crystal	space group	system	expt.	functional	result
rutile-type ZrO$_2$	-	+2.4% isotropic strain within the (100) plane	unstrained ZrO2 (P21/c): volume = 11.73 Å³/atom (298 K, diffraction)	r2SCAN meta-GGA	volume 13.1 Å³/atom
Co1 Cu1 Ni1	Imm2, no. 44	+3% isotropic strain within the (100) plane	-	WC	density of states within about 0.2 eV of the Fermi level 1.183 states/eV per atom; mean Fermi velocity 2.336 10⁵ m/s; spin polarisation near the Fermi level -72.88 %; largest spin moment on one atom 1.681 μB